Simulation summary

alpha-TiPt was studied in r2SCAN, where its ΔHf equals -1.00 eV atom⁻¹.
Within vdW-DF2, witherite (BaCO3) is found to have a ΔHf of -2.45 eV atom⁻¹. When it is measured, the formation enthalpy is -1216.3 kJ/mol, or -2.5212 eV/atom (witherite, 298 K).
EuGe2-type SrGe2 was studied in BLYP, where its ΔHf equals -0.51 eV atom⁻¹.
B6O (space group R-3m) was studied in r2SCAN, where its ΔHf equals -0.75 eV atom⁻¹.
Na2CdGe2S6 (space group Cc) was studied in vdW-DF2, where its ΔHf equals -0.75 eV atom⁻¹.
Pb2MnO4 (space group P-42_1c, #114) was studied in HSE06, where its ΔHf equals -1.34 eV atom⁻¹.
Within PBE, tetragonal Zn3P2 is found to have a ΔHf of -0.21 eV atom⁻¹. In the lab, it shows a formation enthalpy of -159 kJ/mol (298 K, relative to white phosphorus).
Within revPBE, antifluorite K2Se (space group Fm-3m) is found to have a ΔHf of -1.08 eV atom⁻¹. Measurements on it find a formation enthalpy of -395 kJ/mol (298 K).
rocksalt KF was studied in rVV10, where its ΔHf equals -2.88 eV atom⁻¹. Experiment gives it a formation enthalpy of -567 kJ/mol (298.15 K, National Bureau of Standards evaluated thermochemical data).
Within vdW-DF2, zinc-blende AlP (space group F-43m) is found to have a ΔHf of -0.88 eV atom⁻¹. Experiment gives AlP (F-43m) a formation enthalpy of -167 kJ/mol (zinc blende, 298 K).
Within revPBE+D3, wakefieldite (YVO4) is found to have a ΔHf of -2.94 eV atom⁻¹.
cubic Laves phase LaAl2 (space group Fd-3m) was studied in PBEsol, where its ΔHf equals -0.50 eV atom⁻¹. In experiments on it, the formation enthalpy is -36 kcal/mol (298 K).
Within r²SCANh, double perovskite Ca2AlTaO6 is found to have a ΔHf of -3.38 eV atom⁻¹.
Within r²SCANh, In(OH)3 (space group R-3, #148) is found to have a ΔHf of -1.38 eV atom⁻¹. In experiments on In(OH)3 (Im-3), the formation enthalpy is -895 kJ/mol (298 K).
PbCu2O2 (space group C2/c, #15) was studied in PBEsol, where its ΔHf equals -0.69 eV atom⁻¹.
Within PBEsol, antifluorite Rb2O (space group Fm-3m) is found to have a ΔHf of -0.97 eV atom⁻¹. Experimentally, it has a formation enthalpy of -330 kJ/mol (antifluorite, 298 K).
α-Cd3P2 was studied in OFR2, where its ΔHf equals -0.10 eV atom⁻¹. In the lab, it shows a formation enthalpy of -100.9 kJ/mol, or -0.20909 eV/atom (298 K).
Within rVV10, CrB-type NiB is found to have a ΔHf of -0.17 eV atom⁻¹. Measurements on NiB (Cmcm) find a formation enthalpy of -46.4 kJ/mol (orthorhombic, 298 K).
zircon-type HoPO4 was studied in RPBE, where its ΔHf equals -2.84 eV atom⁻¹. In the lab, HoPO4 (I41/amd) shows a formation enthalpy of -1972 kJ/mol (powder, 298.15 K, oxide-melt solution calorimetry).
Within LDA, ZnTa2O6 (space group P4_2/mnm, #136) is found to have a ΔHf of -2.85 eV atom⁻¹.
LiBO2 (space group P2_1/c, #14) was studied in HSEsol, where its ΔHf equals -2.52 eV atom⁻¹. In experiments on it, the formation enthalpy is -1022 kJ/mol, or -2.648 eV per atom (at 298 K).
h-YInO3 was studied in r²SCANh, where its ΔHf equals -2.87 eV atom⁻¹.
xenotime YPO4 (space group I41/amd) was studied in r²SCAN+D4, where its ΔHf equals -3.35 eV atom⁻¹.
Within SCAN, tetragonal SrC2 is found to have a ΔHf of -0.09 eV atom⁻¹. As measured, it has a formation enthalpy of -18 kcal/mol (298 K).